DFT results

HSE06 run on zinc-blende magnesium selenide, pressurized to 0.5 GPa finished: theoretical VBM–CBM gap = 3.7 eV [observed: MgSe (zinc blende, F-43m) at ambient pressure: band gap = 4.05 eV (300 K)]
HSE06 run on AgF2H (P63/mmc) finished: theoretical VBM–CBM gap = 3.6 eV
WC run on PbIrZrLi (F-43m) finished: theoretical VBM–CBM gap = 1.3 eV
GGA-PBEsol run on Bi12SnO20 (I23), -2.4% uniaxial strain along [111] finished: theoretical VBM–CBM gap = 2.2 eV [observed: unstrained Bi12SnO20 (I23): band gap = 2.86 eV (powder, 295 K, diffuse reflectance)]
HSE06 run on MgCsH2F (P4/mmm) finished: theoretical VBM–CBM gap = 3.2 eV
B3LYP run on Al2NP (Pmc21), ε_[010] = -1.5%, uniaxial finished: theoretical VBM–CBM gap = 2.1 eV
HSE06 run on Y3LaSb2Se2 (Pm), under biaxial strain of -1% in the (100) plane finished: theoretical VBM–CBM gap = 0.0 eV
GGA-PBEsol run on HfCaNa2Te4 (P2/m), biaxially strained by -2.4% in the (001) plane, cell otherwise fixed finished: theoretical VBM–CBM gap = 0.0 eV
HSE06 run on PdScP (F-43m) finished: theoretical VBM–CBM gap = 0.9 eV
GGA-PBEsol run on MnCu2SiS3Te (Cm) (remark: not the ground state; doubtful: the gap is so narrow that the bands may be crossed or inverted) finished: theoretical VBM–CBM gap = 0.1 eV
HSE06 run on GeSi3 (R-3) (remark: doubtful) finished: theoretical VBM–CBM gap = 0.3 eV
HSE06 run on Rh4MgCa3N4 (I4/mmm) finished: theoretical VBM–CBM gap = 0.0 eV